First-principles data

Formula  Symmetry  Case  experiment  Theory  Theoretical min. direct gap [eV]
gamma-P3N5  Imm2  -1% uniaxial strain along [100]  -  DD-r²SCANH  5.560
CdSiN2  I-42d  -  -  GW (G0W0 from r²SCAN)  3.755
lead strontium sulfide Pb2SrS3  P-3m1, no. 164  -  -  r2SCAN meta-GGA  1.524
Tl3TeCl  C2/m, no. 12  -  -  r2SCAN meta-GGA  1.057
alpha-V2O5  Pmmn, no. 59  +3% uniaxial strain along [010]  unstrained V2O5 (Pmmn): smallest direct gap 2.3 eV (powder, diffuse reflectance)  PBE0  4.490
TlMgScI2Br4  C2, no. 5  -  -  MS2  3.197
NaAgGa2Te4  I-4  -1.5% biaxial strain in the (001) plane  -  DFT (PBEsol)  0.768
cadmium zinc oxide CdZn2O3  P3m1, no. 156  -  -  HSE06 hybrid DFT  1.440
BeAg2SiS4  I-4, no. 82  -  -  DD-r²SCANH  3.988
2-MnP4  P-1  -  MnP4 (monoclinic 8-layer (8L), C2/c): band gap 0.28 eV (single crystal, thermal gap, twice the resistivity activation energy, resistivity vs temperature)  mTASK  0.960
SeO2  Ama2, no. 40  -  -  HSE12  5.951
K2Na2OSe  P4mm, no. 99  +1.6% biaxial strain in the (100) plane, other dimensions held  -  HSE06 hybrid DFT  2.678
alpha-BeO  -  -  band gap 10.6 eV  GW (G0W0 from HSE06)  11.22
GaAl2As2Sb  I-4m2  -  -  DFT (PBEsol)  0.884
InAl5As3Sb3  P3m1, no. 156  -1% biaxial strain in the (11-20) plane  -  sX-LDA  0.649
rubidium potassium niobium oxide RbK2NbO4  I-42m, no. 121  -  -  HSE06 hybrid DFT  5.163